DFT results

trigonal Al4 Fe3 Mn2 [P-3m1] was studied in r2SCAN, where its maximum on-site magnetic moment equals 3.29 μB, its magnetization equals 1.33 T, its absolute value of the spin polarization at EF equals 31 % and its E(lowest non-FM order) − E(FM) equals 73 meV per magnetic atom.
orthorhombic As2 Fe1 Mo1 [Pnma] was studied in r2SCAN, where its net magnetic moment μ equals 0.00 μB per atom.
yttrium aluminium monoclinic (YAM) was studied in r2SCAN, where its high-frequency dielectric constant ε∞ (r2SCAN) equals 3.43.
Within r2SCAN+rVV10, LiCuCdGeSe2S2 [Pmn21] is found to have a volumetric mass density of 4.50 g/cm³, a decomposition energy (negative if stable) of 51 meV atom⁻¹, a cohesive energy Ec of 3.49 eV per atom and a DOS(EF) of 0.07 per eV per atom.
tetragonal B2 Be1 C2 [I-42d] was studied in r2SCAN, where its heat of formation equals -0.01 eV per atom.
Within r2SCAN, Rb3Ba10Cu2Nb15O50 [P2/m] is found to have a modulus of elasticity in shear of 46 GPa and an elastic modulus (E) of 116 GPa.
Within r2SCAN, triclinic Al17 Ba7 Cu1 Se32 [P1] is found to have a volumetric mass density of 4.10 g/cm³, a decomposition energy (negative if stable) of 47 meV atom⁻¹ and a cohesive energy Ec of 4.20 eV per atom.
Within r2SCAN, Na2CaGeO4 [Pmn21] is found to have a modulus of elasticity in shear of 21 GPa and an elastic modulus (E) of 58 GPa.
rhombohedral As1 Sn2 [R-3m] was studied in rev-vdW-DF2, with faces that a learned potential relaxed and DFT didn't, where its 5 nm particle formation energy from slabs optimized with a machine learning potential rather than DFT equals 0.091 eV per atom.
Within r2SCAN, the (110) surface plane of cubic Ir3 Pa1 [Pm-3m] is found to have a work function φ of 4.00 eV.
The (001) surface plane of monoclinic Cs1 N4 O2 Pa3 [P21/m] was studied in r2SCAN+rVV10, where its surface energy σ equals 0.52 J/m^2.
Within r2SCAN+rVV10, hexagonal Ag1 S2 Ta1 [P63mc] is found to have a volumetric mass density of 8.22 g/cm³, a decomposition energy (negative if stable) of 48 meV atom⁻¹, a cohesive energy Ec of 5.29 eV per atom and a DOS(EF) of 0.07 per eV per atom.
trigonal Al1 P1 S1 Zn1 [P3m1] was studied in HSEsol, where its calculated energy band gap equals 2.94 eV.
Within the study of a defect (r2SCAN+rVV10, against HSE06's band edges, with one trapped carrier's self-interaction removed), a lithium-for-zinc substitution (Li(Zn)) in orthorhombic Cd1 O3 Zn2 [Cmc21] is found to have a dopant formation energy ΔEf at EF = E_VBM + Eg/2 of 1.08 eV.
rhombohedral Ag6 As4 Ca3 S12 [R3] was studied in r2SCAN, where its atomic volume equals 25.2 Å^3/atom.
trigonal Ga4 N5 Na2 Th4 [P-3m1] was studied in r2SCAN+rVV10, where its heat of formation equals -1.01 eV per atom.
Within r2SCAN+U, tetragonal FeSbO4 (iron antimonate) [I41md] is found to have a net magnetic moment μ of 0.00 μB per atom.
tetragonal Cu7 Sb2 Te2 [P4mm] was studied in r2SCAN, where its atomic volume equals 17.7 Å^3/atom.
Within r2SCAN, hexagonal Cu3 Pt4 [P63/mmc] is found to have a volumetric mass density of 16.57 g/cm³, a decomposition energy (negative if stable) of 26 meV atom⁻¹, a cohesive energy Ec of 5.06 eV per atom and a DOS(EF) of 0.67 per eV per atom.
monoclinic Br1 Cu16 Ge7 La1 S31 Zn8 [Cm] was studied in B3LYP, where its heat of formation equals -0.65 eV per atom.
Within r2SCAN, the (11-2) surface plane of monoclinic Al1 F7 Zr1 [P21/c] is found to have an ionisation energy of 9.24 eV.
The (100) surface plane of tetragonal B1 Br1 H4 Na2 [I41/a] was studied in band alignment in G0W0 (on r2SCAN's bands), where its ionisation potential of the most stable crystal face from one-shot GW equals 8.84 eV and its one-shot GW electron affinity at the most stable facet equals 0.10 eV.
rhombohedral Al1 Ge1 S3 [R-3] was studied in r2SCAN+rVV10, where its bulk modulus B0 equals 43 GPa.
Within r2SCAN+rVV10, orthorhombic As1 Te2 Zn3 [Pbca] is found to have a bulk modulus B0 of 51 GPa.
Within r2SCAN, Y6Ti21C26 [Fm-3m] is found to have a heat of formation of -0.68 eV per atom.
RhTaO4 [P2] was studied in r2SCAN, where its net magnetic moment μ equals 0.00 μB per atom.
Sr2SiO4 [Pnma] was studied in the study of doping limits (r2SCAN, against HSE06's band edges), where its p-type pinning energy relative to the VBM equals 0.50 eV and its n-type dopability limit below the conduction-band minimum (CBM) equals -0.28 eV.
LiTa6Nb12C15S6 [P31m] was studied in r2SCAN, where its bulk modulus B0 equals 126 GPa.
Within r2SCANh, triclinic Ga16 Ni1 O40 Sn6 Ti1 [P1] is found to have a calculated energy band gap of 2.60 eV.
Experiment gives Cd(OH)2 (Cm) a volume of 9.85 Å³/atom (diffraction). Cd(OH)2 [Cm] was studied in r2SCAN, where its atomic volume equals 10.0 Å^3/atom.
YZrAs2 [Fd-3m] was studied in r2SCAN, where its bulk modulus B0 equals 103 GPa.
orthorhombic La3 O7 Sb1 [Cmcm] was studied in HSE06, where its atomic volume equals 15.0 Å^3/atom.